Calculated properties

1. MgCdTe2 (R3m): PBE cell volume per atom 35 Å3/atom
2. Cs2AgBiBr6 (Fm-3m): PET-OMAD-S (machine-learned potential) cell volume per atom 35 Å3/atom
3. matlockite (PbFCl) (P4/nmm): PBE+SOC cell volume per atom 21 Å3/atom; vs expt.: volume = 20.32 Å³/atom (diffraction)
4. NaGe₂N₃ (Cmc2₁): r2SCAN+rVV10 cell volume per atom 12 Å3/atom
5. Ta2MoCN2 (Amm2): SevenNet-l3i5 (machine-learned potential) cell volume per atom 11 Å3/atom
6. Pt₃PdSi₄ (Pmc2₁): MACE-MPA-0 (machine-learned potential) cell volume per atom 15 Å3/atom
7. BaSrHf₂O₆ (Cmmm): PBEsol cell volume per atom 14 Å3/atom
8. alpha-MoO₃ (Pnma): LDA cell volume per atom 12 Å3/atom; vs expt.: volume = 12.68 Å³/atom (diffraction)
9. HfRu (R3̄m): PBEsol cell volume per atom 16 Å3/atom; vs expt.: HfRu (Pm-3m): volume = 16.90 Å³/atom (diffraction)
10. Mn₃Au₃Sn₂ (Amm2): MACE-MPA-0 (machine-learned potential) cell volume per atom 18 Å3/atom
11. InAl₂Sb₃ (Imm2): PET-OMat-S (machine-learned potential) cell volume per atom 32 Å3/atom
12. NiSi (Pmmn): SevenNet-l3i5 (machine-learned potential) (remark: doubtful: it relaxed to a cell whose proportions differ from the given one's by over 8%) cell volume per atom 12 Å3/atom; vs expt.: NiSi (Pnma): volume = 12.09 Å³/atom (diffraction)
13. delta-GaSe: r2SCAN+D3(BJ) cell volume per atom 24 Å3/atom; vs expt.: volume = 24.41 Å³/atom (diffraction)
14. Cd₃HgCl₅Br₃ (Cm): PBE+D3(BJ) cell volume per atom 27 Å3/atom
15. InAl₂GaO₆ (R3): PBE cell volume per atom 10 Å3/atom
16. Hf2AlRu3 (P-3m1): PBEsol cell volume per atom 15 Å3/atom
17. Mo6C5 (C2/m): PBE cell volume per atom 11 Å3/atom
18. LiCoF₄ (P2₁/c): MACE-MPA-0 (machine-learned potential) (remark: not the ground state) cell volume per atom 12 Å3/atom; vs expt.: volume = 10.61 Å³/atom (diffraction)
19. ordered Cd₀.₅Zn₀.₅Te (R3m): PBE cell volume per atom 33 Å3/atom
20. ordered Mg₀.₂₅Hg₀.₇₅Te (P4̄3m): PBEsol cell volume per atom 34 Å3/atom
21. Li₂AgSn (Fm3̄m): LDA cell volume per atom 16 Å3/atom; vs expt.: volume = 17.68 Å³/atom (diffraction)
22. delafossite LaCuO₂: SevenNet-l3i5 (machine-learned potential) cell volume per atom 18 Å3/atom; vs expt.: volume = 18.10 Å³/atom (diffraction)
23. WO₃ (P2₁/c): PBE+rVV10L+U cell volume per atom 14 Å3/atom; vs expt.: WO3 (P4/nmm): volume = 13.83 Å³/atom (diffraction)
24. Al₆GaBAs₈ (P3m1): PBEsol cell volume per atom 22 Å3/atom
25. Sr2ZrTiO6 (I4/m): rigid-ion Morse (force field) cell volume per atom 13 Å3/atom
26. SrCdF₄ (P4/mmm): PET-MAD-S 1.6 (machine-learned potential) cell volume per atom 15 Å3/atom
27. NbSeTe (P3̄m1): PBE+D3(BJ) cell volume per atom 23 Å3/atom
28. CoAl₃ (P4/mmm): CHGNet 0.3.0 (machine-learned potential) (remark: doubtful: it relaxed to a cell whose proportions differ from the given one's by over 8%) cell volume per atom 14 Å3/atom
29. alpha-Ti (P63/mmc): PET-OMat-S (machine-learned potential) cell volume per atom 17 Å3/atom; vs expt.: volume = 17.66 Å³/atom (diffraction)
30. Cd2TeSe (P-4m2): SevenNet-l3i5 (machine-learned potential) cell volume per atom 33 Å3/atom
31. Ti5C2N3 (Immm): PBE cell volume per atom 10 Å3/atom
32. InTe (P6₃/mmc): PBE+D3(BJ) cell volume per atom 35 Å3/atom; vs expt.: InTe (Fm-3m): volume = 29.22 Å³/atom (diffraction)